Computed values

orthorhombic cobalt niobate (CoNb2O6) (Pbcn, orthorhombic)
functional: HSE06+D3
remark: D3 may have made this false
Co spin magnetic moment m_s: 2.62 μB

Ni2ZrAl (Fm-3m)
functional: BLYP
volume: 15 Å³ per atom

AlN (F-43m)
functional: r2SCAN+rVV10
cohesion energy: 5.92 eV atom⁻¹
lab value: AlN (hexagonal, P63mc): cohesive energy 5.8 eV per atom (atomization energy from thermochemical data at 298 K)

monoclinic Bi2Hg3S2Cl8 (C2/m, monoclinic)
functional: r2SCAN+rVV10
E_f: -0.9 eV atom⁻¹

KH3Se2O6 (Pbcn)
functional: rev-vdW-DF2
E_f: -1.1 eV atom⁻¹
lab value: formation enthalpy -1329.1 kJ/mol (polycrystal, 298.15 K, solution calorimetry)

orthorhombic CsCuZrS3 (Cmcm, orthorhombic)
functional: vdW-DF2
a-axis length: 3.905 angstrom
cell parameter along the b axis: 15.748 angstrom
lattice constant c: 10.140 angstrom
lab value: a = 3.781 Å (single crystal, 293 K, single-crystal X-ray diffraction, on the paper's own axes)

orthorhombic Rb3Ti3O(PO4)3(P2O7) (Pca2_1, orthorhombic)
functional: HSE06
a-axis length: 18.425 angstrom
cell parameter along the b axis: 6.308 angstrom
lattice constant c: 14.868 angstrom
lab value: a = 18.297, b = 6.304, c = 14.794 Å (orthorhombic, single crystal, 296.15 K, single-crystal XRD, on the paper's own axes)

orthorhombic gadolinium orthoferrite (GdFeO3) (Pnma, orthorhombic)
functional: r2SCAN+D3
Gd spin magnetic moment m_s: 6.85 μB
Fe spin magnetic moment m_s: 3.79 μB

rock-salt barium selenide (Fm-3m, cubic)
functional: r2SCAN+rVV10
elastic stiffness coefficient c33: 95.4 GPa
elastic stiffness coefficient c44: 16.0 GPa
elastic stiffness coefficient c66: 16.0 GPa

hexagonal YCo3B2 (P6/mmm, hexagonal)
functional: optB86b-vdW
Co spin magnetic moment m_s: 0.00 μB

baryte (barium sulfate)
functional: vdW-DF3-opt2
volume: 14 Å³ per atom
lab value: volume 14.46 Å³/atom (diffraction)

hexagonal barium manganite (BaMnO3) (P6_3mc, hexagonal)
functional: r²SCAN
remark: in its own antiferromagnetic order
magnetic moment: 0.0 Bohr magnetons per atom

crocoite (lead chromate)
functional: rev-vdW-DF2
bulk modulus: 49 GPa
lab value: bulk modulus 57 GPa (powder, 295 K, X-ray diffraction in a diamond cell)

hexagonal Hg3AsS4Cl (P6_3mc, hexagonal)
functional: LDA
a-axis length: 7.387 angstrom
lattice constant c: 8.620 angstrom
lab value: a = 7.45, c = 9.022 Å (single crystal, 293 K, single-crystal X-ray diffraction)

tetragonal dicobalt boride (Co2B) (I4/mcm, tetragonal)
functional: PBE0
Co spin magnetic moment m_s: 1.64 μB
lab value: ordered moment 0.764 μB (for Co, saturation magnetization)

orthorhombic KGaSnSe4 (I222, orthorhombic)
functional: B3LYP
calculated bandgap energy: 3.1 eV
lab value: KGaSnSe4 (β, monoclinic): band gap 1.73 eV (composition K0.996Ga1.038Sn0.963Se4)

hexagonal ScOs2 (P6_3/mmc, hexagonal)
functional: rVV10
E_f: -0.4 eV atom⁻¹

cubic Laves phase GdAl2
functional: B3LYP
volume: 21 Å³ per atom

hexagonal In2BP3O12 (P6_3/m, hexagonal)
functional: r2SCAN0
E_f: -2.4 eV atom⁻¹

beta-AgI (P63mc)
functional: RPBE
E_f: -0.3 eV atom⁻¹
lab value: formation enthalpy -62 kJ/mol, or -0.32 eV per atom (at 298 K, from a thermochemical table)

tephroite (manganese(II) orthosilicate)
functional: HSEsol
bulk modulus: 135 GPa
lab value: bulk modulus 128.9 GPa (300 K, adiabatic, isotropic average)

cubic gallium antimonide
functional: LAK
elastic stiffness coefficient c33: 84.2 GPa
elastic stiffness coefficient c44: 45.1 GPa
elastic stiffness coefficient c66: 45.1 GPa
lab value: C44 43.22 GPa (single crystal, 300 K)

tetragonal titanium beryllide
functional: OFR2
shear modulus of a randomly oriented polycrystal: 138 GPa
tensile modulus (isotropic): 304 GPa
Poisson's ratio (polycrystalline average): 0.102
elastic stiffness coefficient c11: 360 GPa
elastic stiffness coefficient c12: -2.5 GPa
elastic stiffness coefficient c13: 33.4 GPa
lab value: shear modulus 128 GPa (D2b), Young's modulus 282 GPa (D2b), Poisson's ratio 0.099 (D2b)

monoclinic RbBa2P5O15 (Pc, monoclinic)
functional: HSEsol
volume: 15 Å³ per atom
lab value: volume 14.94 Å³/atom (173 K, diffraction)